[PBEsol] layered LiTiO₂, Bi_Ti defect, doped with 14.3% bismuth (remark: doubtful): DOS within ~0.4 eV of E_F = 0.426 states/eV per atom
[SevenNet-0+D3(BJ) (machine-learned potential)] rhombohedral InGa₄P₂As₃ (#160): single-crystal elastic constant C44 = 21.17 GPa, ν_VRH = 0.334, Vickers hardness predicted by an empirical model = 3.766 GPa
[PBE] Li4NI (R-3m), neutral I vacancy, 24-atom cell: mean outward relaxation of the nearest neighbours around the defect = -0.067 angstrom, displacement d_max of the most displaced host atom = 0.086 angstrom
[PBE] Ti2Ni2SiGe (Pmn21): mean bond length at the Si site for 9-fold coordination = 2.493 angstrom
[PBE] tetragonal LaRu₂P₂ (#139), neutral Ru_La defect, relative to the pure elements, supercell of 25 atoms: ΔE_f = 3.7 eV
[optB88-vdW] NbMoTe4 (P-6m2): DOS within ~0.4 eV of E_F = 0.471 states/eV per atom
[PBE0@PBE] wurtzite GaAs (P63mc), (10-10) surface, 14.0 Å film: calculated smallest direct gap = 2.008 eV; vs observed: bulk GaAs (sphalerite, F-43m): band gap = 1.43 eV (at Γ)
[rSCAN] monoclinic ZnSnSbP (#9): calculated band gap = 0.5 eV
[LDA (VWN)] Sb2STe2 (R3m) (remark: doubtful: the k-points may have missed a band edge, or a crossing of bands): calculated band gap = 0.4 eV
[r2SCAN] WC, (11-20) surface slab, about 9 Å thick, with phosphorus in place of the outermost carbon: DOS within ~0.2 eV of E_F = 0.518 states/eV per atom
[r2SCAN] cubic CuAl₃(111) surface (#221), 11.4 Å thin film: calculated band gap = 0.0 eV
[PBEsol] MoFe2B4 (Immm): average volume per atom = 8 Å³/atom; vs observed: volume = 8.47 Å³/atom (diffraction)